According to AM05, La2ScAlO6 (P-6m2) has a volume of 14 Å³ per atom.
According to PBE0@PBE, ZrNBr (Pmmn) has a calculated energy band gap of 3.8 eV.
At the revTPSS level, RuHfPb2O6 (I4/m, no. 87) shows a density of states N(E) averaged over approximately EF ± 0.2 eV of 0.279 states/eV per atom, a spin polarization near the Fermi level of -98.29 % and a largest atomic spin magnetic moment of 1.386 Bohr magnetons.
According to vdW-DF, YSc5N6 (C2/m, no. 12) (remark: doubtful: it includes the strain energy of another functional's geometry) has an E_f of -2.2 eV per atom.
At the PET-OMAD-S (machine-learned potential) level, Pt4GeSi3 (Pm, no. 6) (-1% biaxial strain in the (001) plane) shows a volume of 15 Å³ per atom.
According to PBEsol, Sc2GaAlO6 (Cm) has a lattice parameter a of 10.99 Å, a b of 3.030 Å, a unit-cell edge length c of 6.624 Å, a calculated density of 4.406 g/cm^3, an average nearest-neighbor distance ⟨dNN⟩ of 1.933 Å and an interaxial angle β in the conventional cell of 105.2 degrees.
At the PBEsol level, TiN (titanium nitride) (+0.75% biaxial strain in the (001) plane) shows a density of states N(E) averaged over approximately EF ± 0.2 eV of 0.412 states/eV per atom, an average Fermi velocity of 7.172 10⁵ m/s, an energy relative to the unstrained structure of 2.027 meV per atom and an average in-plane stress (tensile positive) of 4.985 GPa.
According to PBEsol, PbSnSi2O8 (Pm, no. 6) (on the lattice of SnGeSi2O8) has an average nearest-neighbor distance ⟨dNN⟩ of 1.824 Å and a mean distance d_avg of the 6 nearest atoms from the Pb site of 2.065 Å.
As measured, unstrained HgCu2GeS4 (high-temperature orthorhombic, Pmn21) has a band gap of 1.6 eV. At the r²SCAN level, stannite HgCu2GeS4 (+2.25% biaxial strain in the (001) plane) (remark: doubtful: the gap is so narrow that the bands may be crossed or inverted) shows a calculated minimum direct band gap of 0.112 eV.
At the PBEsol level, CoGa2O4 (cobalt gallate) (Fd-3m, no. 227) (remark: not the ground state) shows a total magnetic moment per atom of 0.4 μB/atom.
Measurements on unstrained Ba4Bi3 (I-43d) find a volume of 41.94 Å³/atom (diffraction). At the PBEsol level, Ba4Bi3 (I-43d) (+1.5% biaxial strain in the (111) plane) shows a volume of 42 Å³ per atom.
According to PET-OMat-S (machine-learned potential), ZrHf3O8 (C222, no. 21) has a GH of 51.82 GPa, an isotropic Young's modulus in the Voigt–Reuss–Hill (VRH) scheme of 142.0 GPa, a Voigt-Reuss-Hill Poisson ratio ν_VRH of 0.370, a polycrystalline longitudinal sound velocity of 5.862 km/s, a transverse wave speed cT in a polycrystalline solid of 2.659 km/s and a Debye characteristic temperature from elastic data of 368.2 K.
According to PBE, AlIn2P2As (P3m1, no. 156) has a transverse wave speed cT in a polycrystalline solid of 2.791 km/s and a Debye characteristic temperature from elastic data of 313.8 K.
At the HSEsol level, a nanosheet of Ga4Se3S (-0.5% biaxial strain in its plane) shows a calculated energy band gap of 3.1 eV.
At the PBE+U level, Nb2CrO7 (Cm, no. 8) shows a lattice parameter a of 20.46 Å, a b of 3.888 Å, a unit-cell edge length c of 12.02 Å and an interaxial angle β in the conventional cell of 120.7 degrees.
According to PBE, Zr2HfN3 (P-3m1, no. 164) (+2.25% uniaxial strain along [0001], other dimensions held) has a density of states N(E) averaged over approximately EF ± 0.2 eV of 0.328 states/eV per atom, an energy relative to the unstrained structure of 7.301 meV per atom and a uniaxial stress (tension positive) of 8.797 GPa.
According to AM05, antifluorite magnesium stannide (remark: doubtful) has a density of states N(E) averaged over approximately EF ± 0.2 eV of 0.077 states/eV per atom.
At the PBEsol level, SnGeO4 (P321, no. 150) shows an E_f of -1.5 eV per atom.
At the PET-OMat-S (machine-learned potential) level, SnFe2BaO6 (P4/mmm, no. 123) (remark: without LO-TO splitting) shows a highest phonon wavenumber at q = 0 (without LO–TO splitting) of 561 1/cm.
Measurements on ZrNi (Cmcm) find a formation enthalpy of -101 kJ/mol (give or take 0.016, by direct synthesis calorimetry). At the PET-OMat-S (machine-learned potential) level, CsCl-type ZrNi shows an E_f of -0.4 eV per atom.
At the HSE06 level, a sheet of GeBiSbTe4 shows a calculated minimum direct band gap of 0.793 eV.
At the PBE level, CdMg2PCl3 (P4/mmm, no. 123) shows a single-crystal elastic constant C44 of 28.21 GPa.
According to mBJ, NaCrO2 (sodium chromite) (C2/m, no. 12) (-3% biaxial strain in the (001) plane) has a directionally averaged hole effective mass (harmonic mean) of 3.073 m0 and a largest atomic spin magnetic moment of 2.707 Bohr magnetons.
At the PBEsol level, AlInSc2N4 (R-3m, no. 166) (remark: without LO-TO splitting) shows a highest phonon wavenumber at q = 0 (without LO–TO splitting) of 672 1/cm.